First-principles data

Q: What does r2SCAN give for PdCoSi$_{4}$ (P4/mmm)?
A: The mean atomic volume is 14.0 Å^3/atom.

Q: What does PBE give for elpasolite Cs$_{2}$LiLaCl$_{6}$ (Fm$\bar{3}$m) (at 3 GPa)?
A: The mean atomic volume is 28.3 Å^3/atom.

Q: What does PBEsol give for YInGa$_{2}$O$_{6}$ (R3)?
A: The mean atomic volume is 11.2 Å^3/atom.

Q: What does MACE-MPA-0 (machine-learned potential) give for L10 NiFe (P4/mmm) (started as P4/mmm)?
A: The mean atomic volume is 11.4 Å^3/atom.
Measurements on it find a volume of 11.49 Å³/atom (diffraction).

Task: estimate the PET-OMat-S (machine-learned potential) result for NiCuAl (I4mm) (-2% biaxial strain in the (100) plane).
Answer: mean atomic volume 12.0 Å^3/atom

Q: What does PBE give for SnSi5C3Ge3 (P3m1)?
A: The mean atomic volume is 16.9 Å^3/atom.

Task: estimate the r2SCAN result for BaSrZr2O6 (Imm2) (at 20 GPa).
Answer: mean atomic volume 13.0 Å^3/atom

Q: What does rev-vdW-DF2 give for Tl$_{2}$SbBi (P$\bar{4}$m2)?
A: The mean atomic volume is 41.2 Å^3/atom.

Task: estimate the PBEsol result for Sn$_{4}$S$_{5}$Se$_{3}$ (Cm) (-3.6% uniaxial strain along [010]).
Answer: mean atomic volume 23.8 Å^3/atom

Q: What does WC give for SnP (I4mm) (-2% biaxial strain in the (001) plane)?
A: The mean atomic volume is 21.4 Å^3/atom.

Q: What does SCAN give for L12 YAl$_{3}$ (Pm$\bar{3}$m)?
A: The mean atomic volume is 19.1 Å^3/atom.

Task: estimate the PET-MAD-S 1.6 (machine-learned potential) result for Ga$_{4}$Al$_{2}$P$_{5}$Sb (Pm).
Answer: mean atomic volume 21.7 Å^3/atom

Q: What does PBE give for CuPt-ordered InGaAs$_{2}$ (-0.5% biaxial strain in the (0001) plane)?
A: The mean atomic volume is 26.5 Å^3/atom.

Task: estimate the CHGNet 0.3.0 (machine-learned potential) result for Cs$_{2}$NiAuF$_{6}$ (Fm$\bar{3}$m).
Answer: mean atomic volume 17.0 Å^3/atom

Q: What does PBE give for Ga3As2Sb (P3m1)?
A: The mean atomic volume is 25.8 Å^3/atom.

Q: What does LDA give for Ge5C3 (P3m1) (at 4 GPa)?
A: The mean atomic volume is 14.2 Å^3/atom.

Q: What does MACE-MPA-0+D3(BJ) (machine-learned potential) give for Ga6Al2NP7 (Pm) (-1.6% biaxial strain in the (100) plane)?
A: The mean atomic volume is 18.6 Å^3/atom.

Q: What does PBEsol give for Pb$_{2}$BiNbO$_{6}$ (Amm2)?
A: The mean atomic volume is 16.8 Å^3/atom.

Task: estimate the PBEsol result for SiSe$_{2}$ (P4$_{2}$/mnm).
Answer: mean atomic volume 21.0 Å^3/atom
As measured, SiSe2 (Ibam) has a volume of 28.28 Å³/atom (diffraction).

Task: estimate the PBE+D3(BJ) result for CdMgTe$_{2}$ (P3m1) (+0.8% biaxial strain in the (0001) plane).
Answer: mean atomic volume 33.9 Å^3/atom

Q: What does SevenNet-l3i5 (machine-learned potential) give for marcasite-type RuAs$_{2}$ (Pnnm)?
A: The mean atomic volume is 17.3 Å^3/atom.
When RuAs2 (Pnnm) is measured, the volume is 16.61 Å³/atom (diffraction).

Q: What does PBEsol give for ZrSi5N8 (Pm)?
A: The mean atomic volume is 11.5 Å^3/atom.

Q: What does PBE give for TiSO$_{5}$ (Pnma) (+1.6% biaxial strain in the (100) plane)?
A: The mean atomic volume is 14.4 Å^3/atom.
When unstrained TiSO5 (Pnma) is measured, the volume is 12.95 Å³/atom (298 K, diffraction).

Task: estimate the AM05 result for CdGa2O4 (I-4).
Answer: mean atomic volume 14.5 Å^3/atom

Task: estimate the PET-MAD-S 1.6 (machine-learned potential) result for Zr2NiZnGe2 (Immm).
Answer: mean atomic volume 16.4 Å^3/atom

Q: What does PBE give for Co$_{3}$Fe (P$\bar{6}$m2)?
A: The mean atomic volume is 11.1 Å^3/atom.

Task: estimate the LDA result for buetschliite (K$_{2}$CaC$_{2}$O$_{6}$) (-0.5% biaxial strain in the (0001) plane).
Answer: mean atomic volume 12.9 Å^3/atom
In experiments on unstrained K2CaC2O6 (R-3m), the volume is 13.80 Å³/atom (diffraction).

Task: estimate the SevenNet-l3i5 (machine-learned potential) result for La$_{2}$ZnTi$_{3}$O$_{10}$ (I$\bar{4}$m2) (+1% biaxial strain in the (001) plane).
Answer: mean atomic volume 12.7 Å^3/atom

Task: estimate the r2SCAN result for hcp Mo.
Answer: mean atomic volume 16.0 Å^3/atom
Measurements on Mo (Im-3m) find a volume of 15.59 Å³/atom (diffraction).

Q: What does EAM (force field) give for AgNi$_{2}$Al (F$\bar{4}$3m) (at 3 GPa)?
A: The mean atomic volume is 13.7 Å^3/atom.

Task: estimate the PET-OMat-S (machine-learned potential) result for ScGaBN3 (P-3m1).
Answer: mean atomic volume 11.0 Å^3/atom

Task: estimate the rev-vdW-DF2 result for AlB$_{2}$P$_{3}$ (Cmcm) (at 8 GPa).
Answer: mean atomic volume 13.0 Å^3/atom